We ran PET-OMat-S (machine-learned potential) on hexagonal Ni3In (uniaxial strain ε = -1.6% along [1-100]) and found that its volume is 12.9 Å3/atom.

We ran MS2 on InAl2As2Sb [P3m1] and found that its volume is 26.7 Å3/atom.

We ran mBEEF on GaP [I4mm] and found that its volume is 17.9 Å3/atom. Experiment gives GaP (F-43m) a volume of 20.24 Å³/atom (diffraction).

When Lu2AsBi [R-3m] (ε_biax = -1.2% in the (0001) plane) is calculated with OFR2, the volume is 25.1 Å3/atom.

We ran SevenNet-l3i5 (machine-learned potential) on Rb2Pd3Se4 [Fmmm] and found that its volume is 29.0 Å3/atom.

When Ti3Co [P6_3/mmc] is calculated with r2SCAN, the volume is 14.8 Å3/atom.

We ran r2SCAN on MgZn6O7 [R3m] and found that its volume is 11.8 Å3/atom.

When YAsO3 [R3m] is calculated with r2SCAN, the volume is 17.4 Å3/atom.

We ran HSE06 on SrIr2Ge2 [Fmmm] and found that its volume is 18.9 Å3/atom.

When ZrMoSe2Te2 [P3m1] is calculated with LDA, the volume is 22.7 Å3/atom.

When ordered Ge0.5Si4.5C [Pmm2] is calculated with r2SCAN, the volume is 16.5 Å3/atom.

When ordered Mg0.5Zn0.5Te [P-4m2] (ε_biax = -1.5% in the (001) plane) is calculated with LDA, the volume is 29.7 Å3/atom.